First-principles data

L12 Mn<sub>3</sub>Ir (space group Pm-3m)
functional: revPBE
spin moment of manganese: 2.86 μ_B
measured: ordered moment = 2.6 μB (L12 (AuCu3 type), for Mn)

AuCd-type MoPt
functional: rev-vdW-DF2
formation enthalpy: -0.34 eV per atom

Ce<sub>3</sub>Ga<sub>3</sub>Ge<sub>2</sub>O<sub>10</sub>S<sub>3</sub> (space group P-62c)
functional: DFT-HSE06
spin moment of cerium: 0.94 μ_B

K<sub>2</sub>ZnSn<sub>2</sub>Se<sub>6</sub> (space group P4/ncc), structure from r2SCAN with the rVV10 vdW correction
functional: HISS
calculated min. direct gap: 2.91 eV

tolbachite (CuCl<sub>2</sub>)
functional: RPBE
unit cell dimension a: 11.819 Å
b-axis lattice constant: 3.342 Å
unit-cell edge length c: 9.152 Å
unit cell parameter beta: 139.73 °
measured: a = 6.897, b = 3.296, c = 6.816 Å (monoclinic layered, 293 K, x-ray powder diffraction, on the paper's own axes)

Nb2CAs MAX phase (space group P63/mmc)
functional: AM05
longitudinal sound velocity: 6.99 km/s
transverse sound velocity v<sub>t</sub>: 3.99 km/s
T<sub>Debye</sub>: 543 K
measured: Debye temperature = 520 K (211 MAX phase, calorimetric)

rock-salt AgBr (space group Fm-3m)
functional: revTPSS
calculated energy band gap: 0.79 eV
measured: band gap = 2.81 eV (approximate)

Fe<sub>4</sub>O<sub>5</sub> (space group Cmcm)
functional: RPBE
compression modulus: 159 GPa
measured: bulk modulus = 190 GPa (single-crystal and powder X-ray diffraction in neon)

WAl<sub>4</sub> (space group Cm)
functional: B3LYP
unit cell dimension a: 5.290 Å
b-axis lattice constant: 17.966 Å
unit-cell edge length c: 5.265 Å
unit cell parameter beta: 100.31 °

rock salt SnTe (space group Fm-3m)
functional: vdW-DF3-opt2
remark: too near zero to be told from an imaginary frequency
TO phonon wavenumber at the Brillouin zone centre: 9.14 cm⁻¹
measured: zone-centre TO phonon = 3.2 meV (rock salt, 4 K)

hexagonal MgB<sub>2</sub>
functional: BEEF-vdW
remark: without LO-TO splitting
highest optical phonon frequency at Γ: 681 cm⁻¹

melilite-type Ca<sub>2</sub>ZnSi<sub>2</sub>O<sub>7</sub>
functional: HSEsol
cell volume per atom: 12.4 Å3/atom
measured: volume = 12.80 Å³/atom (diffraction)

layered perovskite Sr<sub>2</sub>RuO<sub>4</sub> (space group I4/mmm)
functional: r²SCAN+rVV10
G<sub>iso</sub>: 78.3 GPa
Young's modulus of a randomly oriented polycrystal: 200 GPa
ν<sub>iso</sub>: 0.277
C11: 304 GPa
C12: 76.1 GPa
C13: 79.6 GPa
measured: shear modulus = 66.8 GPa (a Voigt average, at room temperature, from the elastic constants, on a single crystal), C11 = 232 GPa (single crystal, 300 K, resonant ultrasound spectroscopy), C12 = 106 GPa (single crystal, 300 K, resonant ultrasound spectroscopy), C13 = 85 GPa (tetragonal layered perovskite, single crystal, 4 K, resonant ultrasound spectroscopy)

chalcopyrite MnGeP<sub>2</sub>
functional: optB88-vdW
formation enthalpy: -0.10 eV per atom

K2Cd(CN)4 (space group Fd-3m)
functional: HSE06+D3
formation enthalpy: -0.05 eV per atom

1T-HfTe<sub>2</sub>
functional: PBE+D3
longitudinal sound velocity: 2.77 km/s
transverse sound velocity v<sub>t</sub>: 1.71 km/s
T<sub>Debye</sub>: 180 K

corundum-type Mg<sub>4</sub>Ta<sub>2</sub>O<sub>9</sub> (space group P-3c1)
functional: DFT-HSE06
remark: the highest of several in any direction
zone-center LO phonon frequency: 819 cm⁻¹

Sc<sub>3</sub>CrO<sub>6</sub> (space group R-3)
functional: PBE0
calculated min. direct gap: 5.83 eV

cubic Rb<sub>2</sub>S
functional: RPBE
calculated min. direct gap: 2.31 eV

BiO(IO<sub>3</sub>) (space group Pca2<sub>1</sub>)
functional: DFT-PBE
cell volume per atom: 15.6 Å3/atom
measured: volume = 14.96 Å³/atom (296 K, diffraction)

MnP-type CoP
functional: DFT-PBEsol
G<sub>iso</sub>: 121 GPa
Young's modulus of a randomly oriented polycrystal: 307 GPa
ν<sub>iso</sub>: 0.269
C11: 392 GPa
C12: 162 GPa
C13: 133 GPa

CdI2-type TiTe<sub>2</sub>
functional: vdW-DF-cx
net magnetic moment μ: 0.00 μB/atom

BaTe<sub>4</sub>O<sub>9</sub> (space group C2/c)
functional: DFT-PBE
unit cell dimension a: 20.350 Å
b-axis lattice constant: 4.592 Å
unit-cell edge length c: 23.401 Å
unit cell parameter beta: 111.93 °

HfAu<sub>3</sub> (space group Pmmn)
functional: MACE-MPA-0 (a learned potential that was trained on PBE), at its own relaxed structure and not DFT's
cell volume per atom: 18.3 Å3/atom